With r2SCAN meta-GGA, we obtain for intermetallic Li2ThBi2 (P-3m1) a theoretical band gap of 0.79 eV.
With HSE12s, we obtain for Ag3CuS2 (I41/a) a theoretical band gap of 2.05 eV. In experiments on Ag3CuS2 (room-temperature tetragonal, I41/amd), the band gap is 1.05 eV (powder, 300 K, diffuse reflectance).